Calculated properties

PET-OMAD-S (machine-learned potential) run on Ti2MgC (space group P63/mmc) finished: wavenumber of the lowest-lying optical phonon at the Brillouin zone centre (negative if imaginary) = 50.77 cm⁻¹
r2SCAN meta-GGA run on indium(II) selenide, (001)-oriented film, about 9 Å thick, with Pb for the outermost In finished: computed VBM–CBM gap = 0.0 eV
DFT (PBEsol) run on La4Ir3Ga (space group Pmm2), Co substituting for Ir (site 2 of 3), 1 in 12 finished: density of states within about 0.4 eV of the Fermi energy = 0.666 states/eV per atom
HSE06 hybrid DFT run on CsClF2 (space group C2/m) finished: computed VBM–CBM gap = 5.7 eV
HSE06 hybrid DFT run on LaLuAl2O6 (space group P4/mmm) finished: theoretical density = 7.503 g/cm3, nearest-neighbor distance averaged over all atoms = 2.009 Å, average nearest-neighbor distance around La (CN = 12) = 2.648 Å, average nearest-neighbor distance around Lu (CN = 12) = 2.608 Å
r2SCAN meta-GGA run on Zn2Cd2SSe3 (space group Amm2), substitutional Al impurity at the Cd site, 1 in 8 finished: energy of substitution = 0.6 eV
r2SCAN meta-GGA run on Co3PdSiGe3 (space group Cm), substitutional In impurity at the Pd site, 1 in 4 finished: unit cell dimension a = 11.87 Å, unit-cell parameter b = 3.546 Å, lattice parameter c = 5.601 Å, average distance from the dopant site to its nearest neighbor = 2.483 Å, per-atom volume change ΔV/V_0 = 2.739 %
MACE-MPA-0 (machine-learned potential) run on GaTi2 (space group I4/mmm), substitutional Zr impurity at the Ti site, 1 in 18 finished: energy of substitution = 0.2 eV
HSE06 hybrid DFT run on Tl2SeI4 (space group I4/mmm), (101) surface, 5.9 Å film finished: computed minimum vertical band gap = 2.371 eV
r2SCAN meta-GGA run on Au2Ti (space group I4/mmm), substitutional Cd impurity at the Au site, 1 in 18 finished: unit cell dimension a = 3.439 Å, lattice parameter c = 8.620 Å, average of the 10 shortest interatomic distances from the doping site = 2.862 Å, per-atom volume change ΔV/V_0 = 0.730 %
HSE06 hybrid DFT run on PdNa2H6 (111) (space group Fm-3m), 16.7 Å film finished: computed VBM–CBM gap = 4.1 eV
r²SCAN+SOC run on Nb8As3P5 (space group Pmm2), substitutional Ta impurity at the Nb site (site 8 of 8), 12.5% Ta finished: density of states within about 0.4 eV of the Fermi energy = 0.236 states/eV per atom
DFT (PBEsol) run on CaCo4In6 (space group I-42m), (100) surface, 9.9 Å film finished: workfunction = 4.1 eV
HSE06 hybrid DFT run on RhAs, (100) film, about 11 Å thick, with Sb for the outermost As finished: density of states within about 0.2 eV of the Fermi energy = 0.293 states/eV per atom
rev-vdW-DF2 run on alpha-Bi2SeO5, neutral missing Se atom, 32-atom cell, from the pure elements finished: E_form = 6.3 eV
DFT (PBEsol) run on Ni2MgP2 (100) (space group I4/mmm), 9.6 Å film finished: workfunction = 4.5 eV
r2SCAN meta-GGA run on TiHf2N2 (001) (space group C2/m), 16.9 Å film finished: surface energy γ = 2.5 J/m^2
HSE12s run on Pb3S2Se (space group P21/m), (100) surface, 14.6 Å film finished: computed VBM–CBM gap = 1.2 eV
HSE06 hybrid DFT run on TiMo6 (space group Fmmm), (100) surface, 4.7 Å film finished: computed VBM–CBM gap = 0.0 eV
DFT (PBEsol) run on In3P2As (010) (space group Cc), 6.3 Å film finished: surface energy γ = 0.7 J/m^2
HISS run on scheelite-type lutetium(III) phosphate (001), 8.2 Å film finished: computed minimum vertical band gap = 7.590 eV [measured: bulk LuPO4 (I41/amd): optical gap = 8.6 eV (host exciton creation energy)]
r2SCAN meta-GGA run on Si8C7Ge (space group Pmm2), neutral missing Si atom (site 3 of 6), 64-atom cell finished: density of states within about 0.4 eV of the Fermi energy = 0.133 states/eV per atom
r2SCAN meta-GGA run on AlPd6Mn (space group P4/mmm), neutral Al-on-Mn antisite defect, 32-atom cell finished: density of states within about 0.4 eV of the Fermi energy = 0.742 states/eV per atom, near-E_F spin polarization = -1.25 %, net spin magnetisation per cell = 13.81 μ_B, largest single-site spin moment (m_max) = 4.240 μ_B
DFT (PBEsol) run on Ga4BAs5 (space group I-4), neutral missing As atom (next to 4 Ga), 40-atom cell, from the pure elements (remark: doubtful) finished: E_form = 2.8 eV